## PbZn₅S₄Se₂ (P3m1, no. 156)
GGA-PBEsol results
heat of formation: -0.66 eV atom⁻¹

## PbWS₂Se₂ (P3̄m1, no. 164)
LDA results
electronic density of states near the Fermi level (within about 0.2 eV): 0.390 states/eV per atom

## δ-Ni₅Ga₃
GGA-PBEsol results
electronic density of states near the Fermi level (within about 0.2 eV): 0.498 states/eV per atom

## Cu₂SnO₄ (C2/m, no. 12)
MACE-MPA-0 (machine-learned potential) results
average volume per atom: 12.3 Å^3/atom

## KRb2Pb2Cl8 (P-1)
PET-MAD-S 1.6 (machine-learned potential) results
bulk modulus B0: 8 GPa

## C4Cl3CoO4Ge (R3), at 1.5 GPa
r2SCAN+D3(BJ) results
volumetric strain: -9.970 %

## TaW₃Se₅Te₃ (P3m1, no. 156)
HSE results
electronic density of states near the Fermi level (within about 0.4 eV): 0.395 states/eV per atom

## TiPtS₂Se₂ (P3̄m1, no. 164)
BEEF-vdW results
average volume per atom: 23.2 Å^3/atom

## NiPd3Te6 (R3m)
LDA results
calculated bandgap: 0.00 eV

## SnZrO₃ (Amm2, no. 38), biaxially strained by +1% in the (010) plane, cell otherwise fixed
HSE results
calculated bandgap: 2.94 eV

## VZnHgGa (Pmma, no. 51)
HISS results
calculated bandgap: 0.00 eV

## RuPd₄PtSi₃ (Amm2, no. 38)
HISS results
average volume per atom: 13.9 Å^3/atom

## GeIBr (C2/m, no. 12)
r2SCAN+rVV10 results
mean radius of the first coordination shell around the iodine site: 2.930 Å

## KBe₂BO₃F₂ (R32, no. 155)
GGA-PBEsol results
εs: 5.7

## Mg₂GeSn₃O₆ (Cm, no. 8)
r²SCAN results
hole effective mass (harmonic mean over directions): 1.401 m0

## hexagonal tungsten carbide (P6̄m2, no. 187)
LDA results
average volume per atom: 10.1 Å^3/atom
observed: volume 10.38 Å³/atom (300 K, diffraction)

## SnGe12Si (R3m), at 2 GPa
PET-OMAD-S (machine-learned potential) results
average volume per atom: 22.7 Å^3/atom

## MnAg₃ (Pm3̄m, no. 221)
r²SCAN results
remark: not the ground state
magnetic moment per atom: 1.15 μ_B/atom

## Ti2ZnGa (P4/mmm)
PET-OMat-S (machine-learned potential) results
single-crystal elastic constant C44: 98.43 GPa
ν_VRH: 0.335
polycrystalline longitudinal sound velocity: 5.224 km/s
S-wave velocity of the polycrystalline material: 2.602 km/s
Debye temperature from elastic constants: 347.7 K

## C₃H₂₀N₄S₁₀ (Fmm2, no. 42), at 1 GPa
r2SCAN+D3(BJ) results
lowest ω_opt(Γ) (< 0 if imaginary): 22.41 cm^-1

## CdAs₂S₄ (R3̄m, no. 166)
PET-MAD-S 1.6+D3(BJ) (machine-learned potential) results
bulk modulus B0: 44 GPa

## BaMnAs (P4/nmm, no. 129), at 4.5 GPa
HSE results
remark: doubtful: it relaxed to a cell whose proportions differ from the given one's by over 8%
average volume per atom: 24.3 Å^3/atom

## AlAu₇ (P2/m, no. 10)
EAM (force field) results
remark: without LO-TO splitting
ω_max(Γ): 212 cm^-1

## SrCuCrS₃ (P2₁/m, no. 11), ↑↑↓↓ spin order
GGA-PBEsol results
largest local magnetic moment (spin contribution): 2.712 Bohr magnetons
magnetic energy difference ΔE vs. the FM-start calculation: 37.66 meV per Cr atom